RbNaH2O2 (Pm) | PBE (remark: doubtful: it includes the strain energy of another functional's geometry) | ΔEf -1.25 eV/atom
LiCO2 (P2_1/c) | PBEsol | ΔEf -1.67 eV/atom [experiment: formation enthalpy -1375 kJ/mol for Li2C2O4 (powder, 298.15 K, solution calorimetry)]
YInGaN3 (I4mm) | PET-OMat-S (machine-learned potential) | ΔEf -0.44 eV/atom
Mg2HgZnO4 (P4mm) | PBEsol | ΔEf -1.67 eV/atom
ZrSiCSn (P3m1) | PBE | ΔEf 0.46 eV/atom
MgHg3Sn2Se8 (C2) | PET-OMAD-S+D3(BJ) (machine-learned potential) | ΔEf -0.36 eV/atom
WSSe (P-3m1) | PBE+D3(BJ) | ΔEf -0.74 eV/atom
PtPdGeSi (P21/m) | PBE | ΔEf -0.56 eV/atom